First-principles data

According to PET-OMat-S (machine-learned potential), HfFe₂Al [Fm-3m, no. 225] has an average volume per atom of 13.5 Å³ per atom.
According to DFT-LDA, a nanosheet of Te₂Se (two layers, turned 180°, Te over Te) (remark: doubtful) has an EA of 5.43 eV.
According to PET-OMat-S (machine-learned potential), MgZnSi [P4₂/mmc, no. 131] (1 + 1 superlattice) has a Hill-averaged shear modulus GH of 32.07 GPa, an isotropic Young's modulus in the Voigt–Reuss–Hill (VRH) scheme of 80.72 GPa, a Hill-averaged Poisson ratio of 0.259, a longitudinal wave velocity of the polycrystalline aggregate of 5.424 km s⁻¹, a polycrystalline shear wave velocity of 3.095 km s⁻¹ and an elastic-constant Debye temperature TD of 380.6 K.
According to PBEsol+SOC, La₂Pd₂Ga₄SiGe [Pmm2, no. 25] (1 + 1 superlattice) has a density of states within about 0.4 eV of the Fermi energy of 0.285 states/eV per atom.
According to r²SCAN, LuSe [P6₃/mmc, no. 194] has a density of states within about 0.4 eV of the Fermi energy of 0.338 states/eV per atom.
In the lab, TaSi2 (P6222) shows a formation enthalpy of -27.9 kcal/mol (298 K). According to BLYP, TaSi2 [I4/mmm] (remark: doubtful: it includes the strain energy of another functional's geometry) has a ΔEf of -0.02 eV/atom.
According to DFT-LDA, a nanosheet of CaMgSbI has an IP of 5.39 eV.
Measurements on LaSeF (P4/nmm) find a band gap of 2.2 eV. According to r²SCAN, PbFCl-type LaSeF [P4/nmm, no. 129] has a calculated band-gap energy of 1.65 eV.
According to SCAN+rVV10, CaMgCu₂ [P4/mmm, no. 123] has a density of states within about 0.4 eV of the Fermi energy of 0.417 states/eV per atom.
At the PET-OMat-S (machine-learned potential) level, CsRbCd2SbBi [Pma2] (2 + 2 superlattice) shows an average volume per atom of 38.2 Å³ per atom.
According to PBEsol+DMFT, ZrTiSeTe₃ [Pm, no. 6] has a largest long-lived d-shell local moment in the paramagnetic state of 0.117 Bohr magnetons, a maximum equal-time d-shell moment of 1.509 Bohr magnetons and a quasiparticle mass enhancement of 1.096.
According to GGA-PBEsol, ScInNb₂O₈ [P2₁, no. 4] (2 + 2 superlattice) has an εs of 75.2.